Crystal, Space group, System, Theory, Total magnetic moment per atom [μB per atom], experimental value
LiNbO3-type nickel(II) titanate, -, under biaxial strain of +1% in the (0001) plane, PBE, 0.00, "unstrained NiTiO3 (R-3): saturation moment per atom 0.446 μB (in a saturating field, 1.5 K, pulsed-field magnetisation)"
Sr3ReCrO7, I4mm, -, PBE+U, 0.00, -
Mn5Nb5Si6, "P31m, No. 157", -, r2SCAN, 0.89, -
Cu5Pd5EuK, "Cmm2, No. 35", -, r2SCAN, 0.55, -
FeMgF4, "Cmmm, No. 65", "ε_[001] = -2.25%, uniaxial", PBEsol, 0.67, -
Co4Ag2PtNi, "P4/mmm, No. 123", -, vdW-DF, 0.95, -
NiPtFeMn, "Pmmm, No. 47", under biaxial strain of -1.2% in the (001) plane, LDA, 0.00, -
CrCsP2Se7, "C2, No. 5", "ε_[100] = +1%, uniaxial", r2SCAN, 0.27, -